Sr3V2O8 [R-3m] by PET-OMAD-S (machine-learned potential) => cell volume per atom 14 Å3/atom [measured: volume = 14.10 Å³/atom (diffraction)]